First-principles data

| Compound | Space group | Functional | Result | experiment |
|---|---|---|---|---|
| tetragonal LaIrBN | P4/nmm, #129 | DFT-r2SCAN | B 2p orbital occupancy per atom 2.1; boron 2p band centre (filled states only, Fermi level at zero) -4.84 eV; N 2p orbital occupancy per atom 4.0; nitrogen 2p band centre (filled states only, Fermi level at zero) -3.61 eV | - |
| orthorhombic KPSeS2 | Immm, #71 | DFT-HSE06 | calculated electronic band gap 2.19 eV | - |
| cubic KNpS3 | Pm-3m, #221 | r2SCAN+rVV10 | interband imaginary permittivity ε″ at 3 eV 6.9; interband imaginary permittivity ε″ at 5 eV 3.4 | - |
| triclinic Lu11Y5O24 | P1, #1 | DFT-r2SCAN | shortest Lu–O distance 2.19 Å; shortest Y–O distance 2.21 Å | - |
| orthorhombic CdCo(AsO4)(OH) | Pnma, #62 | r2SCAN+U | K/μ 2.41; longitudinal sound velocity 5.31 km s⁻¹; shear wave velocity 2.74 km s⁻¹; mean sound velocity vm 3.07 km s⁻¹; θD 409 K; κL,min 1.2 W/m-K | - |
| RaAm(CO3)2F | R-3m | DFT-HSE06 | calculated electronic band gap 3.22 eV | - |
| tetragonal Ba4Hg3Tl | I4/mmm, #139 | DFT-r2SCAN | shortest Ba–Hg distance 3.61 Å; shortest Ba–Tl distance 3.64 Å | - |
| C14H20N2O | P-1 | r2SCAN+rVV10 | bandgap pressure coefficient αP -39.4 meV/GPa; calculated band gap volume deformation potential 0.48 eV; calculated change in the smallest direct energy gap per unit volumetric strain 0.23 eV; modulus of hydrostatic compression 12.1 GPa | - |
| Li3YAc2Se6 | C2/m | r2SCAN+rVV10 | average atomic basin volume of lithium from Bader analysis 4.1 Å³; average atomic basin volume of yttrium from Bader analysis 15.3 Å³; average atomic basin volume of actinium from Bader analysis 25.0 Å³; average atomic basin volume of selenium from Bader analysis 37.0 Å³ | - |
| orthorhombic bismuth monosulfide (BiS) | Pnma, #62 | r2SCAN+rVV10 | shortest Bi–S distance 2.63 Å | - |
| monoclinic KAl2O2(PO4) | C2/c, #15 | DFT-r2SCAN | bandgap (r2SCAN, SOC not included) 5.37 eV | - |
| tetragonal Ba2Pt3AuBi4 | P-4m2, #115 | r2SCAN+rVV10 | D(EF) with spin-orbit interaction 0.49 per eV per atom | - |
| tetragonal MgMnIr4Ga2 | P4/mmm, #123 | DFT-r2SCAN | g(EF) 0.37 per eV per atom | - |
| orthorhombic Pd4GaSi | Pnma, #62 | DFT-r2SCAN | average atomic basin volume of palladium from Bader analysis 16.3 Å³; average atomic basin volume of gallium from Bader analysis 12.2 Å³; average atomic basin volume of silicon from Bader analysis 9.9 Å³ | - |
| CaRhSi3 | I4mm | DFT-r2SCAN | volume 17.1 Å3/atom | - |
| monoclinic Sc5SiS5 | C2/m, #12 | DFT-r2SCAN | Sc 3d orbital occupancy per atom 1.8; Si 3p orbital occupancy per atom 3.4; silicon 3p band centre (filled states only, Fermi level at zero) -2.13 eV; S 3p orbital occupancy per atom 4.8; sulfur 3p band centre (filled states only, Fermi level at zero) -4.30 eV | - |
| cubic Tl6MgCl8 | Fm-3m, #225 | r2SCAN+rVV10 | main component Vzz of the EFG tensor at Tl 8.23 ×10²¹ V/m²; EFG asymmetry parameter η at the Tl site 0.41; main component Vzz of the EFG tensor at Mg 0.00 ×10²¹ V/m² | - |
| orthorhombic KIn2CrF6 | Pnnm, #58 | DFT-HSE06 | calculated minimum direct band gap 3.70 eV | - |
| triclinic C22H24La2O16 | P-1, #2 | r2SCAN+rVV10 shifted to the HSE06 gap | refractive index in the long-wavelength limit 1.69; optical permittivity ε_opt 2.84; index of refraction at 589 nm 1.72; static electronic birefringence 0.207; birefringence at 589 nm 0.235; V-number 27 | - |
| monoclinic Na2Ca2ReO6 | C2/m, #12 | DFT-HSE06 | magnitude of the largest Re magnetic moment within atomic spheres 0.46 μB | - |
| orthorhombic YAuSnS3 | Cmcm, #63 | r2SCAN with spin–orbit coupling | spin-splitting energy ΔE (VB) 0.00 meV; coefficient α of the SOC-induced valence-band spin splitting 0.00 eV Å; conduction band spin-splitting energy 0.00 meV; spin-splitting coefficient αCB 0.00 eV Å | - |
| Cs4CuAgAs2 | C2/m | r2SCAN+rVV10 | elastic constant C11 33.2 GPa; elastic constant C12 12.2 GPa; elastic constant C13 19.3 GPa; elastic constant C22 43.8 GPa; elastic constant C23 8.5 GPa; elastic constant C33 28.8 GPa | - |
| tetragonal La2PtCu3Ge4 | P-4m2, #115 | DFT-r2SCAN | plasma energy 4.18 eV; RMS Fermi velocity 5.84 ×10⁵ m/s; product of electrical resistivity ρ and carrier mean free path λ 17.7 ×10⁻¹⁶ Ω m²; minimum unscreened plasma frequency 3.50 eV; maximum Drude plasma frequency 4.48 eV; product of resistivity and electron mean free path along the most favourable axis 15.3 ×10⁻¹⁶ Ω m² | - |
| tetragonal YSnTe | P4/nmm, #129 | r2SCAN+rVV10 | CIELAB lightness L* 66; CIELAB a* 17; CIELAB yellow-blue coordinate b* -1; C*ab 17 | - |
| rhombohedral Y2CSe | R-3m, #166 | r2SCAN shifted to the HSE06 gap | no(589 nm) 3.26; refractive index along the c axis at 589 nm 3.57 | - |
| monoclinic Pd6ZnAl3 | P21/m, #11 | DFT-r2SCAN | plasma energy 5.07 eV; RMS Fermi velocity 6.90 ×10⁵ m/s; product of electrical resistivity ρ and carrier mean free path λ 14.2 ×10⁻¹⁶ Ω m²; minimum unscreened plasma frequency 4.02 eV; maximum Drude plasma frequency 6.22 eV; product of resistivity and electron mean free path along the most favourable axis 9.53 ×10⁻¹⁶ Ω m² | - |
| Sc2MgAu | P4/mmm | DFT-r2SCAN | CIELAB lightness L* 77; CIELAB a* -2; CIELAB yellow-blue coordinate b* 8; C*ab 9 | - |
| monoclinic Hf2Fe2Si2C | C2/m, #12 | DFT-r2SCAN | volume 13.2 Å3/atom | - |
| triclinic Ni6O7 | P-1, #2 | r2SCAN+U | bandgap pressure coefficient αP -2.6 meV/GPa; calculated band gap volume deformation potential 0.46 eV; calculated change in the smallest direct energy gap per unit volumetric strain 0.39 eV; logarithmic derivative of the magnetic moment with respect to volume 0.28; modulus of hydrostatic compression 176 GPa | - |
| triclinic CaMn2O4 | P-1, #2 | r2SCAN+U | volume 12.5 Å3/atom | CaMn2O4 (Pbcm): volume = 10.64 Å³/atom (2 K, diffraction) |
| orthorhombic Ti2RuPt5 | Pbam, #55 | DFT-r2SCAN | plasma energy 3.67 eV; RMS Fermi velocity 3.69 ×10⁵ m/s; product of electrical resistivity ρ and carrier mean free path λ 15.2 ×10⁻¹⁶ Ω m²; minimum unscreened plasma frequency 3.61 eV; maximum Drude plasma frequency 3.72 eV; product of resistivity and electron mean free path along the most favourable axis 14.7 ×10⁻¹⁶ Ω m² | - |
| orthorhombic CuPaS3 | Cmcm, #63 | DFT-r2SCAN | Cu 3d orbital occupancy per atom 9.6; occupied Cu 3d band centre relative to the VBM -2.79 eV; Pa 6d orbital occupancy per atom 2.7; Pa 5f orbital occupancy per atom 1.6; occupied Pa 5f band centre relative to the VBM -2.36 eV; S 3p orbital occupancy per atom 4.5 | - |